With MS-PBEl, we obtain for the tantalum rhodium germanide TaRhGe in No. 216 an atomic volume of 17.4 Å3/atom.

Calculations on Sc₆Pt₄AlGa intermetallic in No. 12 with MACE-MPA-0 (machine-learned potential) yield a formation enthalpy of -1.04 eV atom⁻¹.

With DFT-PBEsol, we obtain for BaMgCu2 in R3m (remark: without LO-TO splitting) an ω_max(Γ) of 228 cm-1.

Calculations on RbGaAsH in P3m1 with DD-r2SCANH yield a calculated bandgap energy of 1.93 eV.

With hybrid DFT (HSE06), we obtain for the scandium cobalt nickel boride Sc₂Co₅NiB₄ in No. 65 an electronic density of states near the Fermi level (within about 0.4 eV) of 0.269 states/eV per atom and a highest Γ-point phonon frequency of the simulation cell of 771.6 cm-1.

Calculations on the rubidium aluminum sulfide RbAlS₂ in No. 15 with DFT (r2SCAN) yield a mean electronic dielectric constant ε∞ of 3.228 and a n∞ (orientational average) of 1.797.

With DFT-PBEsol, we obtain for Ba₃Zn₃SbAs₂H₃ in No. 146 an electron band mass of 0.19 m_e.

With DFT-PBEsol, we obtain for Cd2SbAsS4Br2 in Cm a directionally averaged hole effective mass (harmonic mean) of 0.974 m_e and a highest Γ-point phonon frequency of the simulation cell of 354.5 cm-1.

Calculations on CdZn3Se4 in R3m (at 3 GPa) with DD-r2SCANH yield a calculated bandgap energy of 2.43 eV. Measurements on CdZn3Se4 (alloy, F-43m) find a band gap of 2.46 eV (film, 15 K, photoluminescence).

With DFT-PBEsol, we obtain for Ba₃SiO₅ in No. 140 a calculated minimum direct energy gap of 3.477 eV.

With DFT-PBEsol, we obtain for PbHgTeSe in Cm (remark: doubtful) a mean electronic dielectric constant ε∞ of 11.72 and a n∞ (orientational average) of 3.424.

With DFT (r2SCAN), we obtain for Mg2As2S4BrCl in Cm a density ρ of 3.286 g/cc, a mean distance to the closest neighbouring atom of 2.392 Å, a unit-cell parameter a of 12.67 Å, a length of lattice vector b of 3.643 Å, a cell parameter along the c axis of 9.677 Å and a conventional unit-cell parameter β of 90.38 degrees.

With evGW0@r2SCAN, we obtain for Te2As2S in R-3m (at 4 GPa) a calculated bandgap energy of 0.59 eV.

Calculations on Sb₄SSeTe₄ in No. 6 with r2SCAN+D3(BJ) yield a unit-cell parameter a of 7.258 Å, a length of lattice vector b of 4.178 Å, a cell parameter along the c axis of 10.25 Å, a density ρ of 6.084 g/cc, a mean distance to the closest neighbouring atom of 2.858 Å and a conventional unit-cell parameter β of 103.3 degrees.

With hybrid DFT (HSE06), we obtain for SrGeSn₂O₆ in No. 44 an atomic volume of 13.3 Å3/atom.

With vdW-DF3-opt2, we obtain for TiTaNb₂ intermetallic in No. 216 an electronic density of states near the Fermi level (within about 0.2 eV) of 1.790 states/eV per atom and a ⟨vF⟩ of 4.133 10⁵ m/s.

With DFT-PBEsol, we obtain for K2InBiCl6 in R3 (+1.12% shear strain between [11-20] and [0001]) a lowest ω_opt(Γ) (< 0 if imaginary) of 51.33 cm-1, a mean electronic dielectric constant ε∞ of 3.828 and a n∞ (orientational average) of 1.957.

Calculations on WOF₄ in No. 79 with vdW-DF-cx yield a lowest ω_opt(Γ) (< 0 if imaginary) of 115.0 cm-1.

Calculations on the palladium platinum telluride PdPt₃Te₄ in No. 12 with rev-vdW-DF2 yield an electronic density of states near the Fermi level (within about 0.2 eV) of 0.548 states/eV per atom.

Calculations on the cesium potassium iridium bromide Cs₂KIrBr₆ in No. 225 with PET-OMAD-S (machine-learned potential) yield a polycrystalline longitudinal sound velocity of 2.464 km s⁻¹, a S-wave velocity of the polycrystalline material of 1.285 km s⁻¹ and an elastic Debye temperature θD of 132.1 K.

Calculations on YLaAl₄ intermetallic in No. 216 with SOGGA yield a lowest ω_opt(Γ) (< 0 if imaginary) of 134.4 cm-1.

With r2SCAN+D3(BJ), we obtain for the tungsten vanadium silicide W₃VSi₄ in No. 47 an atomic volume of 13.7 Å3/atom.

With optB88-vdW, we obtain for the zirconium vanadium oxide ZrV₅O₃ in No. 157 an electronic density of states near the Fermi level (within about 0.2 eV) of 0.844 states/eV per atom.

Calculations on MgCd3Te4 in Pmm2 with hybrid DFT (HSE06) yield a calculated minimum direct energy gap of 1.918 eV.

With DFT (r2SCAN), we obtain for Hf₂N₂Se in No. 164 an atomic volume of 14.9 Å3/atom.

With PBEsol+SOC, we obtain for the copper nickel oxide CuNiO₂ in No. 47 an electronic density of states near the Fermi level (within about 0.4 eV) of 0.460 states/eV per atom, a maximum local spin moment of 1.281 μ_B and a largest single-atom μ_orb (magnitude) of 0.123 μ_B.

Calculations on HfTaRh₂ intermetallic in No. 2 with PET-OMat-S (machine-learned potential) (remark: doubtful: the cell and its end members may not have kept one structure) yield a mixing energy relative to TaRh and HfRh in the P21/m structure of 21.35 meV/atom.

With SCAN, we obtain for Ga₅Al₃Sb₄As₄ in No. 38 (uniaxial strain ∥ [100]: +1.5%) a calculated bandgap energy of 0.33 eV.

With rVV10, we obtain for MgTaVO₂F₈ in No. 8 a lowest ω_opt(Γ) (< 0 if imaginary) of 42.28 cm-1.

Calculations on Ba₂Ca₂Au₄As₃P in No. 8 with hybrid DFT (HSE06) yield a formation enthalpy of -0.99 eV atom⁻¹.

Calculations on Ag2Ga2SSe3 in C2 with HISS yield a calculated bandgap energy of 2.15 eV.

With DFT (r2SCAN), we obtain for BaCaOS in No. 186 an electron band mass of 0.38 m_e.